formula	symmetry	system	theory	calculated lowest direct bandgap [eV]	measured
rock salt lead(II) telluride (001) surface	Fm3̄m	16.1-Å-thick slab	DFT (LDA)	0.790	bulk PbTe (rocksalt, Fm-3m): smallest direct gap 0.32 eV (300 K)
Ge2Si	Pmn21	-	PW91	0.669	-
α-MoO3	Pnma	sheet, 1 layer	rev-vdW-DF2	2.542	MoO3 (orthorhombic alpha-MoO3, Pnma): smallest direct gap 3.2 eV (nanostructure, diffuse reflectance spectroscopy)
boron nitride	-	slab model of the (110) surface, ~9 Å thick	HSE06@PBE	4.235	-
MoSeTe	P-3m1	sheet, 2 layers	HSE06@PBE	1.860	-
B3 zinc(II) oxide (110) surface	-	6.4-Å-thick slab	PBE0@PBE	3.760	bulk ZnO (zinc blende, F-43m): band gap 3.27 eV
monoclinic CdSnCl₄	C2/m	-	GLLB-SC	4.881	-
WS2	P63/mmc	-	LDA (VWN)	1.814	smallest direct gap 1.97 eV (roughly, as the A exciton's energy, at an unstated temperature, by spectroscopic ellipsometry, on exfoliated multilayer flakes)